First-principles data

Task: estimate the DFT (r2SCAN) result for Ti₆Mo₂Cu₃Ni (space group I4mm).
Answer: calculated density 6.882 g/cm3, average distance from each atom to its closest neighbor 2.635 Å, a-axis lattice constant 4.444 Å, c lattice constant 17.80 Å, mean bond length at the Cu site for 14-fold coordination 2.847 Å and mean bond length at the Ni site for 14-fold coordination 2.839 Å

Task: estimate the DFT (r2SCAN) result for Cs₂K₂BeSb₂ (space group R3̄m).
Answer: calculated density 3.053 g/cm3, average distance from each atom to its closest neighbor 3.129 Å, a-axis lattice constant 6.097 Å, c lattice constant 30.24 Å and average distance from the Sb site to the atoms in its nearest-neighbour shell 2.274 Å

Task: estimate the DFT (r2SCAN) result for Nb10PbSi (space group C2/m).
Answer: calculated density 8.902 g/cm3, average distance from each atom to its closest neighbor 2.821 Å, a-axis lattice constant 7.008 Å, length of lattice vector b 9.154 Å, c lattice constant 6.994 Å and angle β between the conventional lattice vectors a and c 104.5 deg

Q: What does DFT (r2SCAN) give for Y6InBiO2 (space group Fm-3m) (+0.5% uniaxial strain along [110])?
A: The calculated density is 6.723 g/cm3, the average distance from each atom to its closest neighbor is 2.590 Å, the shortest In–neighbor distance in the first coordination shell is 3.381 Å, the maximum first-shell bond length around indium is 3.402 Å and the avg. transverse strain ε_T is -0.174 %.

Q: What does DFT (PBEsol) give for Re₃N (space group P6̄m2)?
A: The calculated density is 19.66 g/cm3, the average distance from each atom to its closest neighbor is 2.280 Å, the a-axis lattice constant is 2.803 Å, the c lattice constant is 7.107 Å and the average distance from the Re site to the atoms in its nearest-neighbour shell is 2.545 Å.
When it is measured, a = 2.811, c = 7.154 Å.

Task: estimate the DFT (PBEsol) result for La₄Rh₄AgAu (space group C2/m).
Answer: calculated density 9.368 g/cm3, average distance from each atom to its closest neighbor 2.765 Å, a-axis lattice constant 7.936 Å, length of lattice vector b 7.705 Å, c lattice constant 7.630 Å and angle β between the conventional lattice vectors a and c 104.9 deg

Task: estimate the DFT (r2SCAN) result for indium arsenate (space group Cmmm).
Answer: calculated density 6.387 g/cm3, average distance from each atom to its closest neighbor 1.875 Å, a-axis lattice constant 6.422 Å, length of lattice vector b 6.813 Å, c lattice constant 3.016 Å and average nearest-neighbor distance at the 6-coordinate In site 2.126 Å

Task: estimate the DFT (r2SCAN) result for Rb₂NaHgF₆ (space group Fm3̄m).
Answer: calculated density 4.997 g/cm3, average distance from each atom to its closest neighbor 2.361 Å, a-axis lattice constant 8.776 Å and average nearest-neighbor distance at the 6-coordinate Hg site 2.169 Å